DFT results

formula	space group	theory	lattice constant a [Å]	experiment
Heusler TiFe2Sn	Fm-3m	r2SCAN	5.995	a = 6.063 Å (powder, 295 K)